formula  symmetry  case  theory  remark  result  measured
antifluorite disodium telluride  -  -  BLYP  -  volume 34.0 Å³/atom  volume 32.42 Å³/atom (diffraction)
Fe1 La4 S10 Sb2  Pbcm, #57  -  HSEsol  -  calculated least direct gap 1.92 eV  -
Sb2O3  Fd-3m  -  LDA  -  lattice constant a 10.839 Å  a = 11.152 Å (senarmontite, cubic, 299 K)
rock-salt lead monoselenide  Fm3̄m, #225  -  revPBE+D3  -  highest phonon at Γ with LO-TO splitting 142 cm⁻¹; LO phonon at Γ 142 cm⁻¹  zone-centre LO phonon 133 cm⁻¹ (NaCl type, 300 K)
zinc-blende aluminum monophosphide  -  -  HSE06  -  electronic permittivity 7.22  electronic permittivity 7.54
wurtzite gallium mononitride  -  -  r2SCAN  -  highest phonon at Γ with LO-TO splitting 741 cm⁻¹  zone-centre LO phonon 740 cm⁻¹ (wurtzite, single crystal, 298 K, E1, Raman scattering)
YAG (yttrium aluminium garnet)  Ia3̄d, #230  -  PBE  -  static dielectric constant 12.5  static permittivity 10.6 (garnet, single crystal, microwave frequency)
anduoite (ruthenium diarsenide)  -  based on the r2SCAN crystal structure  r2SCAN with independent particles and HSE06's gap, where absorption reaches 1 per μm  by direct transitions alone, 0.61 eV above the indirect gap  calculated optical gap 1.56 eV  optical gap 0.8 eV (300 K, direct, approximate)
D8m pentamolybdenum trisilicide  -  -  rev-vdW-DF2  -  net magnetic moment 0.00 μB/atom  -
In3 Lu5  P6₃/mcm, #193  -  PET-MAD (a learned potential that was trained on r2SCAN), at its own relaxed structure and not DFT's  -  formation energy -0.46 eV/atom  -
rock-salt barium monosulfide  Fm3̄m, #225  based on the r²SCAN-rVV10 crystal structure  r2SCAN+rVV10 with independent particles and r2SCAN+rVV10's gap  -  electronic permittivity 4.74  electronic permittivity 4.64 (rock-salt)
ytterbium(II) telluride  Fm3̄m, #225  -  PBE  without LO-TO splitting  highest zone-center phonon frequency 111 cm-1  zone-centre TO phonon 98 cm⁻¹ (IR)